DFT results

DFT (PBE) predicts that monoclinic CrMnV₂O₈ [C2/m, #12] (+0.5% biaxial strain in the (001) plane) has a volume per atom of 12 Å³/atom.

DFT (PBEsol) gives cubic MnRuNiGe [F-43m, #216] (on the lattice of MnCoNiGe) a ⟨d_NN⟩ of 2.464 angstrom and an average distance from the Ru site to its 8 nearest neighbors of 2.464 angstrom.

CHGNet 0.3.0 (machine-learned potential) gives B2 AuZn a volume per atom of 16 Å³/atom. In the lab, it shows a volume of 15.48 Å³/atom (diffraction).

r2SCAN meta-GGA predicts that KScHf2O6 [P4/mmm] has a calculated band gap of 2.1 eV.

DFT (PBEsol) gives monoclinic Hg₂Zn₂Se₃Te [Pm, #6] an average distance from the Hg site to its 4 nearest neighbors of 2.663 angstrom.

DFT (PBE) gives trigonal RuCoNiSi₆ [P3m1, #156] (at 5 GPa) a volume strain ε_V of -2.970 %.

DFT (PBEsol) gives alpha-quartz silica (at 3 GPa) a lowest optical phonon frequency at Γ (imaginary shown as negative) of 134.7 cm^-1, a mean high-frequency relative permittivity of 2.592, a n_∞ (orientational average) of 1.610 and a birefringence (n_e − n_o) of 0.012. As measured, SiO2 (quartz (amethyst), P3121) at ambient pressure has a size of the birefringence of 0.009 (single crystal). As measured, SiO2 (α-quartz, P3121) at ambient pressure has an electronic permittivity of 2.4 and a refractive index of 1.5442 (at 589.2 nm).

DFT (PBE) predicts that rhombohedral CuPb₄Se₄S₄ [R3m, #160] (+1.2% biaxial strain in the (0001) plane) has a volume per atom of 28 Å³/atom.

r2SCAN meta-GGA predicts that monoclinic PtNi₃GeSi₃ [Pm, #6] (-3% uniaxial strain along [001]) has a volume per atom of 13 Å³/atom.

DFT (PBE) predicts that CsCl-type cesium auride [Pm-3m, #221] (at 8 GPa) has a calculated band gap of 0.5 eV. Experimentally, CsAu (CsCl type, Pm-3m) at ambient pressure has an optical gap of 2.6 eV (298 K).

HSE03 predicts that Li2TaNbO6 [Fm-3m] has a calculated band gap of 3.1 eV.

HSE06 hybrid DFT gives trigonal SiSSe [P3m1, #156] a calculated min. direct gap of 2.268 eV.